First-principles data

According to HSE06@PBE, cubic BN has a calculated minimum vertical band gap of 10.55 eV. When BN (hexagonal (h-BN), P63/mmc) is measured, the smallest direct gap is 6.45 eV (film, doped, 300 K, photocurrent excitation spectroscopy). At the HSE06@PBE level, Zn$_2$HgS$_2$Se [Imm2, no. 44] shows a calculated minimum vertical band gap of 1.536 eV. According to HSE03, ordered Sn$_{0.75}$Si$_{0.25}$ [P3m1, no. 156] (-2% (0001) biaxial strain) (remark: doubtful: the step to a band edge, which was taken from another method's bands, may not hold here) has a calculated minimum vertical band gap of 0.233 eV. At the PBE0 level, GaInSc$_2$SiO$_8$ [Cm, no. 8] shows a calculated minimum vertical band gap of 5.651 eV. According to r2SCAN, Zr$_2$PbSnO$_6$ [Pmm2, no. 25] has a calculated minimum vertical band gap of 2.194 eV. According to HSE06@PBE, AlBi3O6 [R3] has a calculated minimum vertical band gap of 3.495 eV. According to r2SCAN, ZnTiTeO6 [Cm] has a calculated minimum vertical band gap of 2.635 eV. At the PBEsol level, 1T-SnSSe (+1.6% (0001) biaxial strain) shows a calculated minimum vertical band gap of 0.742 eV. According to GW (G0W0@PBE), Sc$_2$GaN$_3$ [P3m1, no. 156] has a calculated minimum vertical band gap of 3.208 eV. At the HSE06@PBE level, rock salt NaBr shows a calculated minimum vertical band gap of 5.168 eV. In the lab, it shows a band gap of 7.5 eV (NaCl structure, approximate value). According to PBE, AlCuO$_2$ [P6$_3$/mmc, no. 194] (at the lattice parameters of CuGaO$_2$) has a calculated minimum vertical band gap of 2.059 eV. According to HSE06@PBE, 1T-HfSe$_2$ [P-3m1, no. 164] (+0.8% uniaxial strain parallel to [11-20]) has a calculated minimum vertical band gap of 2.261 eV. Experimentally, unstrained HfSe2 (1T, P-3m1) has a smallest direct gap of 2.02 eV (reflectivity). According to HSE06@PBE, Bi$_5$Sb$_3$Se$_{12}$ [Pm, no. 6] (+1.8% [100]/[010] shear strain) has a calculated minimum vertical band gap of 1.473 eV. According to PBE, SnCsI$_2$Br [P4/mmm, no. 123] (+1.6% (001) biaxial strain) has a calculated minimum vertical band gap of 0.553 eV. In experiments on SnCsI2Br (alloy, Pm-3m), the band gap is 1.41 eV (film, 295 K, diffuse reflectance). At the AM05 level, SnGeO4 [Cmmm] (+3% biaxial strain in the (001) plane, other dimensions held) shows a calculated minimum vertical band gap of 0.498 eV. At the r2SCAN level, ZnCdSeTe [P3m1, no. 156] (under biaxial strain of +1% in the (0001) plane, other dimensions fixed) shows a calculated minimum vertical band gap of 0.382 eV.